{"formula": "Ti2NbAs3", "sg": "P63/mmc", "xc": "DFT (r2SCAN)", "crystal density [g/cc]": 6.46, "crystal binding energy relative to isolated atoms [eV per atom]": 4.98, "DOS at the Fermi level [per eV per atom]": 0.54}
{"formula": "Lu4CuFe2O12", "sg": "C2", "xc": "r2SCAN+U", "crystal density [g/cc]": 8.18, "E_hull (compound itself excluded from the hull) [meV per atom]": 88}
{"formula": "ReB2-type manganese diboride", "experiment": "MnB2 (hexagonal, P6/mmm): density = 5.3 g/cm³ (298 K)", "xc": "DFT (r2SCAN)", "crystal density [g/cc]": 5.53, "E_hull (compound itself excluded from the hull) [meV per atom]": 107, "crystal binding energy relative to isolated atoms [eV per atom]": 5.44, "DOS at the Fermi level [per eV per atom]": 0.23}
{"formula": "CoTaTe", "sg": "R-3m", "xc": "r2SCAN+rVV10", "formation energy from the elements [eV per atom]": -0.30}
{"formula": "LuCuB5O10", "sg": "Ibam", "xc": "DFT (r2SCAN)", "crystal density [g/cc]": 4.56, "E_hull (compound itself excluded from the hull) [meV per atom]": 21, "crystal binding energy relative to isolated atoms [eV per atom]": 6.56}
{"formula": "Pd6As2Se11", "sg": "P1", "xc": "DFT (r2SCAN)", "E_hull (compound itself excluded from the hull) [meV per atom]": 40}
{"formula": "FeS2O6F2", "sg": "C2", "xc": "PBEsol+U+V (U and V by linear response)", "DFT+U+V bandgap Eg (PBEsol functional) [eV]": 5.44}
{"formula": "KAs(N3)", "sg": "P-42m", "xc": "r2SCAN+rVV10", "formation energy from the elements [eV per atom]": -0.02}
{"formula": "Na2LiSb", "sg": "F-43m", "xc": "r2SCAN+rVV10", "crystal density [g/cc]": 3.20, "E_hull (compound itself excluded from the hull) [meV per atom]": 34, "crystal binding energy relative to isolated atoms [eV per atom]": 2.26}
{"formula": "La3Cu3Sb4", "sg": "I-43d", "xc": "DFT-PBE", "calculated smallest direct gap [eV]": 0.33}
{"formula": "Bi2S3 (bismuth sulfide)", "sg": "Pnma", "experiment": "formation enthalpy = -34.2 kcal/mol (bismuthinite)", "xc": "DFT-PBEsol", "formation energy from the elements [eV per atom]": -0.36}
{"formula": "Li3AsSe3", "sg": "R3m", "xc": "HSEsol", "mean atomic volume [Å3/atom]": 21.1}
{"formula": "UNTe", "sg": "P4/nmm", "experiment": "volume = 19.60 Å³/atom (diffraction)", "xc": "DFT (r2SCAN)", "mean atomic volume [Å3/atom]": 21.9}
{"formula": "Na7Bi3", "sg": "I4/m", "xc": "DFT-PBE", "crystal density [g/cc]": 4.48, "E_hull (compound itself excluded from the hull) [meV per atom]": 42, "crystal binding energy relative to isolated atoms [eV per atom]": 1.85, "DOS at the Fermi level [per eV per atom]": 0.09}
{"formula": "PtBrCl", "sg": "Cm", "xc": "r2SCAN+rVV10", "mean atomic volume [Å3/atom]": 25.1}
{"formula": "RbNaCrO4", "sg": "P-3", "xc": "DFT (r2SCAN)", "elastic shear modulus [GPa]": 8.9, "elastic modulus [GPa]": 24}